Computed values

We ran GGA-PBEsol on tetragonal SrGaP [P4/nmm, no. 129] and found that its lowest optical-branch frequency at the BZ center (negative for an imaginary mode) is -51.88 cm⁻¹. We ran vdW-DF3-opt2 on Ca2ZnNSb [P4/mmm] and found that its density of states N(E) averaged over approximately EF ± 0.2 eV is 0.109 states/eV per atom. When rhombohedral KRb2Cu3P2 [R-3m, no. 166] is calculated with PET-OMAD-S (machine-learned potential), the isotropic shear modulus μ (Hill approximation) is 7.36 GPa, the VRH-averaged elastic modulus E is 20.10 GPa, the second-order elastic constant C11 is 37.21 GPa, the second-order elastic constant C12 is 11.96 GPa, the second-order elastic constant C13 is 20.73 GPa and the second-order elastic constant C33 is 50.69 GPa. We ran N12 on tetragonal ScTi2InC [P4/mmm, no. 123] (remark: without LO-TO splitting) and found that its highest Γ-point phonon frequency is 643 cm⁻¹. When rhombohedral Sr3W2O9 [R-3m, no. 166] is calculated with SOGGA11, the me* is 0.83 m0. We ran GGA-PBEsol on hexagonal Pt [P63/mmc, no. 194] and found that its lowest optical-branch frequency at the BZ center (negative for an imaginary mode) is 25.01 cm⁻¹. When trigonal LiAlSe2 [P-3m1, no. 164] is calculated with TASK, the theoretical band-gap energy is 3.3 eV. As measured, LiAlSe2 (Pna21) has a band gap of 3.6 eV (powder, optical band gap). We ran r²SCAN on monoclinic Au2Al2SSe3 [C2, no. 5] and found that its hole effective mass mh* harmonically averaged over directions is 1.067 m0, its isotropic shear modulus μ (Hill approximation) is 15.43 GPa, its VRH-averaged elastic modulus E is 39.96 GPa, its frequency of the highest optical mode at Γ in the computed cell is 392.4 cm⁻¹, its Poisson's ratio νH in the Hill approximation is 0.295 and its vL (polycrystal) is 2.904 km/s. We ran GGA-PBEsol on monoclinic La2CoRh2Ni [C2/m, no. 12] (-0.8% uniaxial strain along [010]) (remark: without LO-TO splitting) and found that its highest Γ-point phonon frequency is 247 cm⁻¹. When tetragonal Pt2Al3 [I4/mmm, no. 139] is calculated with r²SCAN, the bulk resistivity × MFP, c direction is 56.46 10⁻¹⁶ Ω m². We ran v2-sregTM on trigonal AuGeBi [P3m1, no. 156] and found that its density of states N(E) averaged over approximately EF ± 0.2 eV is 0.457 states/eV per atom and its mean carrier speed at the Fermi energy is 10.93 10⁵ m/s. We ran GGA-PBEsol on tetragonal LaRhAs [I41md, no. 109] (-2.25% biaxial strain in the (001) plane) and found that its cell volume per atom is 21 Å³ per atom. In the lab, unstrained LaRhAs (I41md) shows a volume of 21.84 Å³/atom (diffraction). When rhombohedral SrNi4O8 [R-3m, no. 166] is calculated with HSE, the cell volume per atom is 13 Å³ per atom. We ran SCAN0 on monoclinic AlNbO4 [P2/c, no. 13] (+2% biaxial strain in the (100) plane) and found that its theoretical direct band gap is 5.785 eV. We ran SevenNet-l3i5 (machine-learned potential) on tetragonal Ga4PAsSb2 [P-4m2, no. 115] and found that its isotropic shear modulus μ (Hill approximation) is 27.36 GPa, its VRH-averaged elastic modulus E is 70.30 GPa, its second-order elastic constant C11 is 95.49 GPa, its second-order elastic constant C12 is 30.28 GPa, its second-order elastic constant C13 is 40.02 GPa and its second-order elastic constant C33 is 78.58 GPa. We ran HSE on GeSi5C6 [P-4m2] and found that its theoretical band-gap energy is 2.2 eV.